First-principles data

Calculations on the (11-20) face of MgSnN2 (P3m1) (t_film = 8.6 Å) with HSE03 yield a computed minimum vertical band gap of 0.880 eV. In the lab, bulk MgSnN2 (alloy, Fm-3m) shows a band gap of 2.3 eV.
Calculations on rutile TiO2 with HSE06 hybrid DFT yield a computed minimum vertical band gap of 3.462 eV. Measurements on it find a smallest direct gap of 3.2 eV (rutile).
Calculations on the (1 0 0) face of Ga2Al3P2As3 (Imm2) (t_film = 8.0 Å) with DFT (PBE) yield a computed minimum vertical band gap of 1.227 eV.
Calculations on a sheet of Ga2SeS (P-3m1) (4 layers) with HSE06@PBE yield a computed minimum vertical band gap of 2.248 eV.
Calculations on the (0 1 0) face of Ag2S (Cmcm) (t_film = 14.8 Å) with HSE06@PBE yield a computed minimum vertical band gap of 2.216 eV. In the lab, bulk Ag2S (low-temperature monoclinic, P21/c) shows a band gap of 1.0 eV (298 K).
Calculations on the (1 1 0) face of TiPdSi (F-43m) (t_film = 10.3 Å) with DFT (PBEsol) yield a computed minimum vertical band gap of 0.192 eV.
With HSE06 hybrid DFT, we obtain for the (0 1 0) face of GeSc2SeTe3 (Imm2) (t_film = 11.6 Å) a computed minimum vertical band gap of 1.337 eV.
Calculations on an atomically thin sheet of SnSSe (C2/m) (1 ML) with DFT-LDA yield a computed minimum vertical band gap of 0.954 eV.